First-principles data

Compound	Space group	Case	Functional	Remark	Result	measured
Cd4Zn3S6Se	R3m	at 1 GPa	MACE-MPA-0 (machine-learned potential)	-	lowest optical-branch frequency at the BZ center (negative for an imaginary mode) 22.25 cm^-1	-
AgZnGaAl2	I4mm	-	r2SCAN-L	doubtful: it includes the strain energy of another functional's geometry	formation energy from the elements 0.09 eV per atom	-
AgCd2GaO4	Pmn2_1	-	HISS	-	calculated band-gap energy 2.30 eV	-
Li2MgGeS2Se2	C2	-	MS-PBEl	doubtful	me* 0.58 m_0	-
coesite (silica)	-	ε_biax = +2.4% in the (100) plane	r²SCAN	-	volume 11.9 Å^3/atom	unstrained SiO2 (C2/c): volume = 11.45 Å³/atom (diffraction)
fluorite-type SrCl2	Fm-3m	-	r²SCAN	-	GH 15.19 GPa; VRH-averaged elastic modulus E 40.20 GPa; C11 74.13 GPa; C12 19.84 GPa; C44 10.09 GPa; Hill-averaged Poisson ratio 0.323	shear modulus = 14.41 GPa (fluorite, single crystal, 298 K, isotropic Hill average from single-crystal elastic constants, Brillouin scattering), C11 = 70.2 GPa (195 K, ultrasonic pulse echo), C12 = 16 GPa (fluorite, single crystal, 300 K, ultrasonic), C44 = 9.72 GPa (195 K, ultrasonic pulse echo), Poisson's ratio = 0.313 (fluorite, single crystal, 300 K, isotropic Hill average from single-crystal elastic constants, ultrasonic pulse)
GeSi2	P-3m1	-	WC	-	volume 21.0 Å^3/atom	-
CaInAlTe4	P4/nbm	-	r²SCAN	without LO-TO splitting	highest phonon wavenumber at q = 0 (without LO–TO splitting) 329 cm^-1	-
RhNiCuGa	F-43m	-	AM05	-	formation energy from the elements -0.36 eV per atom	-
ZrW2Mo5	I4/mmm	-	GGA-PBEsol	-	DOS near EF (about ±0.2 eV) 0.532 states/eV per atom; GH 111.0 GPa; VRH-averaged elastic modulus E 291.2 GPa; C11 396.8 GPa; C12 222.3 GPa; C13 158.1 GPa	-
PtCu2Al4	Cmmm	-	HSE06	-	formation energy from the elements -0.54 eV per atom	-
Ti2NiAl9	P-1	-	GGA-PBEsol	-	volume 15.3 Å^3/atom	-